Computed values

Co6O16Sr4W in No. 42; PBE+U; volume per atom: 17.4 Å^3/atom
Ga3InPSb3 in No. 38, (100)-plane biaxial strain: -1.5%; PBEsol; volume per atom: 27.2 Å^3/atom
ordered PtSi0.5Sn0.5 in No. 43; MACE-MPA-0 (machine-learned potential) (remark: doubtful: it relaxed to a cell whose proportions differ from the given one's by over 8%); volume per atom: 17.9 Å^3/atom
CaMg2Ir in Cmcm, -1% biaxial strain in the (001) plane; PET-OMAD-S (machine-learned potential); volume per atom: 21.3 Å^3/atom
Cs3HO4S in No. 215; r2SCAN+rVV10; volume per atom: 23.0 Å^3/atom
PuRh3 in Pm-3m, +2.4% biaxial strain in the (111) plane; HSE06 (remark: doubtful: the cells may be in different spin or electronic states, so their differences needn't come from the stated change); volume per atom: 16.4 Å^3/atom; vs lab value: unstrained PuRh3 (Pm-3m): volume = 16.11 Å³/atom (diffraction)
Fe5Co4Ni in P4/m; MEAM (force field); volume per atom: 11.6 Å^3/atom
CuW2 in No. 194; PET-OMat-S (machine-learned potential); volume per atom: 14.7 Å^3/atom
InAuAs2 in C2/m, -0.8% biaxial strain in the (001) plane; PBEsol; volume per atom: 21.4 Å^3/atom
GaNiS8W4 in No. 216; HSE12s; volume per atom: 17.0 Å^3/atom
HfMg2Pb in No. 123; MS0; volume per atom: 21.5 Å^3/atom
S2TeZn3 in No. 186; SevenNet-l3i5 (machine-learned potential); volume per atom: 23.4 Å^3/atom